DFT results

[B3LYP] TaVO5 (P4/nmm), Ti substituting for V, 1 in 4 (remark: doubtful: the moment doesn't fit the electron count, so bands are partly filled on this k-mesh): computed width of the largest electronic gap close to EF = 2.874 eV, computed ε(lowest unoccupied) − ε(highest occupied) = 0.000 eV, total spin magnetic moment of the cell = 0.747 Bohr magnetons, max. atomic spin moment ms = 0.060 Bohr magnetons
[DD-r2SCANH] chalcopyrite magnesium silicon phosphide (No. 122): computed width of the largest electronic gap close to EF = 2.236 eV, computed ε(lowest unoccupied) − ε(highest occupied) = 2.236 eV; vs experiment: band gap = 2.34 eV (chalcopyrite, UV-vis-NIR transmittance)
[hybrid DFT (HSE06)] HfMg2O6Sn (No. 146), Zr_Hf, 1-in-4 replacement: computed width of the largest electronic gap close to EF = 5.785 eV, computed ε(lowest unoccupied) − ε(highest occupied) = 5.785 eV
[DFT (r2SCAN)] HgS3TeZn3 (No. 156), P_S (next to 3 Hg and 1 Zn), 1-in-12 replacement (remark: doubtful: the moment doesn't fit the electron count, so bands are partly filled on this k-mesh): computed width of the largest electronic gap close to EF = 0.536 eV, computed ε(lowest unoccupied) − ε(highest occupied) = 0.000 eV
[hybrid DFT (HSE06)] wolframite indium tantalate (No. 13): computed width of the largest electronic gap close to EF = 5.340 eV, computed ε(lowest unoccupied) − ε(highest occupied) = 5.340 eV
[vdW-DF2] molybdenum dinitride (No. 187), As_N, 1-in-36 replacement: computed width of the largest electronic gap close to EF = 0.810 eV, computed ε(lowest unoccupied) − ε(highest occupied) = 0.810 eV
[B3PW91] AlGaIn6N8 (No. 8), neutral V_In (site 4 of 6), periodic cell with 32 atoms: computed width of the largest electronic gap close to EF = 1.331 eV, computed ε(lowest unoccupied) − ε(highest occupied) = 1.331 eV, total spin magnetic moment of the cell = 3 Bohr magnetons, max. atomic spin moment ms = 0.584 Bohr magnetons
[hybrid DFT (HSE06)] La3O6Y (No. 148), Ti_Y (site 1 of 2), 1-in-4 replacement: computed width of the largest electronic gap close to EF = 3.274 eV, computed ε(lowest unoccupied) − ε(highest occupied) = 2.156 eV, total spin magnetic moment of the cell = 1 Bohr magnetons, max. atomic spin moment ms = 0.844 Bohr magnetons